Within r2SCAN, Hg2Ge2AsP3 (space group C2) is found to have a magnetic moment of 0.00 μB/atom.
Mg4TiN4 (space group P-1) was studied in r2SCAN (on a learned potential's structures, which DFT didn't relax again where its forces were small, with any size correction from that potential's own relaxations), where its migration barrier for interstitial Cu along the easiest path equals 1.107 eV.
HoSbTe3 (space group R3m) was studied in r2SCAN+rVV10, where its shear modulus equals 21 GPa and its Young's modulus equals 51 GPa.
Within PBEsol, the (10-14) surface of SrGaSn (space group P6_3/mmc) is found to have a work function of 3.71 eV.
SrCa4O5 (space group C2/m) was studied in r2SCAN+rVV10, where its volume equals 14.3 Å³/atom.
TaCuAl (space group Amm2) was studied in r2SCAN, where its surface energy of the lowest termination of the easiest face equals 1.72 J/m² and its work function of the lowest termination of the easiest face equals 4.15 eV.
Pb2IrO6 (space group Pbcn) was studied in r2SCAN, where its shear modulus equals 41 GPa and its Young's modulus equals 107 GPa.
Within r2SCAN, the (101) surface of Ti6CN2 (space group P42/mnm) is found to have a surface energy of 2.73 J/m2.
Within r2SCAN+rVV10, Sr2Pd6Sn (space group C2/m) is found to have a shear modulus of 34 GPa and a Young's modulus of 93 GPa.
Within r2SCAN for the defects, against the other code's G0W0 band edges, BaCaO2 (space group Pnma) is found to have a p-type doping limit above G0W0's valence-band top of 0.68 eV and a n-type doping limit below G0W0's conduction-band bottom of 0.03 eV.
Within r2SCAN, Ti3WMo2B4 (space group Pm) is found to have a shear modulus of 188 GPa and a Young's modulus of 454 GPa.
Within HSE06, Sr2CaWO6 (space group I4/m) is found to have a calculated band gap of 4.55 eV. When Sr2CaWO6 (P21/c) is measured, the optical gap is 3.6 eV (at room temperature, from the onset of optical absorption).
Mn3Co4Ga (space group I4/mmm) was studied in r2SCAN (remark: 31% if the elements aren't told apart), where its share of the equilibrium shape on its main form of face equals 20 %.
AgHg2GaSe4 (space group I-42m) was studied in r2SCAN, where its magnetic moment equals 0.00 μB/atom.
Within r2SCAN, La4CoSn8 (space group Pmm2) is found to have a shear modulus of 33 GPa and a Young's modulus of 82 GPa.
ZnAlON (space group Pna2_1) was studied in r2SCAN, where its density equals 4.59 g/cm³, its energy above competing phases equals -11 meV/atom and its cohesive energy equals 4.87 eV/atom.
magnesium fluorotitanate (space group R-3) was studied in r2SCAN, where its magnetic moment equals 0.00 μB/atom.
Within r2SCAN+rVV10, LiInSnO4 (space group P4122) is found to have a shear modulus of 44 GPa and a Young's modulus of 118 GPa.
Nb3Mo7 (space group C2/m) was studied in r2SCAN, where its shear modulus equals 103 GPa and its Young's modulus equals 270 GPa.
The (110) surface of sodium monouranate (space group Pbam) was studied in r2SCAN, where its surface energy equals 0.49 J/m2.
BaYPd8B2 (space group P6/mmm) was studied in r2SCAN, where its density equals 9.17 g/cm³, its energy above competing phases equals 29 meV/atom, its cohesive energy equals 4.86 eV/atom and its states at Fermi level equals 0.25 per eV per atom.
hexagonal Al4SiC4 was studied in r2SCAN, where its magnetic moment equals 0.00 μB/atom.
Fe2P-type Pt2Ge (space group P-62m) was studied in r2SCAN, where its volume equals 15.5 Å³/atom.
The (11-21) surface of SmPt4Al6 (space group P-6m2) was studied in r2SCAN, where its surface energy equals 1.59 J/m2.